DFT results

Within r2SCAN, LiBC₄N₄ [P4̄3m] is found to have a static dielectric constant κ of 2.7.

Zn2Sn2AsP3 [C2] was studied in r²SCANh, where its static dielectric constant κ equals 12.4.

Within r²SCAN0, SrB₄O₇ [Pmn2₁] is found to have a static dielectric constant κ of 8.7.

Within r²SCANh, CuScS₂ [P3m1] is found to have a static dielectric constant κ of 16.2.

Within r²SCANh, BaY2(SeO3)4 [P-1] is found to have a static dielectric constant κ of 12.0.

CdZn₄O₅ [Cmc2₁] was studied in r2SCAN, where its static dielectric constant κ equals 9.9.

Within r²SCANh, beta-TaON is found to have a static dielectric constant κ of 24.0.

Experiment gives BaMoO4 (I41/a) a static permittivity of 9.3 (ceramic, microwave frequency). Within r²SCAN+U, scheelite-type BaMoO₄ is found to have a static dielectric constant κ of 9.5.

Sc₂In₄O₉ [P3̄c1] was studied in r²SCANh, where its static dielectric constant κ equals 13.5.

MgHfO₃ [R3̄] was studied in r2SCAN, where its static dielectric constant κ equals 13.9.

Within r²SCAN, with HSE06's ε∞, orthorhombic CrVO₄ [Cmcm] is found to have a static dielectric constant κ of 9.0.

V3O7(OH) [P21/m] was studied in r²SCAN+rVV10, where its static dielectric constant κ equals 15.1.

As measured, Sr3Ti2O7 (I4/mmm) has a static permittivity of 57.9 (Ruddlesden-Popper n=2, ceramic, 300 K, dielectric measurement). Within HSE06, Ruddlesden–Popper Sr₃Ti₂O₇ is found to have a static dielectric constant κ of 160.9.

Within r²SCAN, with HSE06's ε∞, Ca₂ScRuO₆ [P2₁/c] is found to have a static dielectric constant κ of 25.2.

Experimentally, BaWO4 (I41/a) has a static permittivity of 8.4 (powder, microwave permittivity measurement). scheelite-type BaWO4 [I41/a] was studied in r²SCANh, where its static dielectric constant κ equals 8.5.

Within r²SCANh, Al₂SiSe [I4̄2d] is found to have a static dielectric constant κ of 11.3.

When Bi2Mo2O9 (P21/c) is measured, the static permittivity is 38 (ceramic, at microwave frequency). Bi₂Mo₂O₉ [Pbcn] was studied in r²SCANh, where its static dielectric constant κ equals 38.3.

Within HSE06, La₂Sn₂O₇ [Fd3̄m] is found to have a static dielectric constant κ of 17.2.

Within r²SCANh, α-ZnP₂O₆ is found to have a static dielectric constant κ of 6.6.

CaLaCrVO₆ [Pc] was studied in r²SCAN+U, with HSE06's ε∞, where its static dielectric constant κ equals 27.2.

Within r²SCAN+U, with HSE06's ε∞, Sr₂CoTeO₆ [P2₁/c] is found to have a static dielectric constant κ of 14.7.

Within HSEsol, Mg₂Hg₂TeSe₃ [C2] is found to have a static dielectric constant κ of 11.4.

Within r²SCAN+rVV10, Na₂Zr(OH)₆ [R3] is found to have a static dielectric constant κ of 18.8.

Within r²SCAN+rVV10, with HSE06's ε∞, Mg4MnS5 [I-4] is found to have a static dielectric constant κ of 6.4.